Calculated properties

A substitutional Sb impurity at the Ru site (Sb_Ru) in L21 NbRu₂Al (6.25% Sb doping) was studied in SG4, where its DOS near EF (about ±0.4 eV) equals 0.449 states/eV per atom.
Within GGA-PBEsol, a substitutional Zr impurity at the vanadium site (Zr_V) in ScV₂B₆ (P6/mmm) (substitution level 1/12) is found to have a DOS near EF (about ±0.4 eV) of 0.297 states/eV per atom.
W substituting for Ti in TiMnCu4Ga2 (P4/mmm) (1 in 4) was studied in DFT-LDA, where its DOS near EF (about ±0.4 eV) equals 0.406 states/eV per atom, its electron spin polarization in an energy window around EF equals 1.08 %, its total magnetization of the cell equals 15.53 μB and its largest single-site spin moment (m_max) equals 3.414 μB.
Neutral Pt on the Si site (Pt_Si) (5-fold site) in La₂Pt₄GeSi₃ (P-4m2) (cell size N_atoms = 30) was studied in HISS, where its DOS near EF (about ±0.4 eV) equals 0.345 states/eV per atom.
Within HSE, In substituting for Ga in MgAu2Ga (P63/mmc) (1 in 8) is found to have a DOS near EF (about ±0.4 eV) of 0.188 states/eV per atom.
A neutral Pd monovacancy (V_Pd) (site 3 of 5) in HfPd₁₄Ag (P4/mmm) (cell size N_atoms = 32) was studied in r²SCAN, where its DOS near EF (about ±0.4 eV) equals 1.075 states/eV per atom.
Measurements on URhSn (P-62m) find an ordered moment of 2.1 μB (for U, neutron scattering). URhSn (P-62m) was studied in r²SCAN, where its DOS near EF (about ±0.4 eV) equals 0.922 states/eV per atom, its electron spin polarization in an energy window around EF equals 63.02 % and its largest single-site spin moment (m_max) equals 2.227 μB.
Within revTPSS, Ta₆NbWC₈ (Immm) is found to have a DOS near EF (about ±0.4 eV) of 0.333 states/eV per atom.